DFT results

## vacancy-ordered double perovskite Cs2SnBr6 (space group Fm-3m)
PBE results
K0: 8 GPa
observed: bulk modulus = 11 GPa (powder, synchrotron X-ray diffraction to 20 GPa)